Calculated properties

When In3GaAlSb5 (P1) (P1 order with 47% unlike pairs) is calculated with mBJ, the theoretical band gap is 0.4 eV.
We ran PBE0@PBE on TaNbO5 (Pmm2) (strained +5.4% in shear between [010] and [100]) and found that its theoretical band gap is 4.6 eV.
When RuNiAl2 (P4/mmm) (+1.6% biaxial strain in the (001) plane, other dimensions held) is calculated with DFT-PBEsol, the theoretical band gap is 0.0 eV.
When tricopper germanide (P-6m2) ((0001) biaxial strain, ε = +1.5%) is calculated with LAK, the theoretical band gap is 0.0 eV.
Experimentally, GaP (F-43m) has a band gap of 2.26 eV (cubic, 300 K). We ran GW (G0W0 from PBE) on zinc-blende gallium(III) phosphide and found that its theoretical band gap is 2.1 eV.
When In0.5Ga0.5As (alloy, F-43m) is measured, the band gap is 0.72 eV (polycrystal, 300 K, direct, n = 5e16 to 2.5e18 cm-3, photoconductivity). When CuPt-ordered In0.5Ga0.5As ((0001) biaxial strain, ε = +2%) is calculated with PBEsol0, the theoretical band gap is 1.0 eV.
Experiment gives ZnS (P63mc) a band gap of 3.91 eV (2H, 2 K, gap at Gamma). When hexagonal zinc(II) sulfide is calculated with HSE06@PBE, the theoretical band gap is 3.4 eV.
When AgCu4NiSn2 (R3m) is calculated with WC, the theoretical band gap is 0.0 eV.
Measurements on unstrained CuAl0.5Ga0.5O2 (alloy, R-3m) find a band gap of 2.84 eV (optical absorption). When ordered CuAl0.5Ga0.5O2 (P-3m1) ((0001) biaxial strain, ε = -1%) is calculated with WC, the theoretical band gap is 1.2 eV.
In experiments on CdS (F-43m), the band gap is 2.4 eV (sphalerite). We ran r2SCAN+rVV10 on zinc-blende cadmium(II) sulfide (F-43m) and found that its theoretical band gap is 1.5 eV.
We ran DFT (LDA) on CoCuSbP (P3m1) ((11-20) biaxial strain, ε = +1%) and found that its theoretical band gap is 0.0 eV.
We ran HSE06@PBE on ordered Ge1.5Si1.5N4 (R3) ((10-10) biaxial strain, ε = -1.2%) and found that its theoretical band gap is 4.5 eV.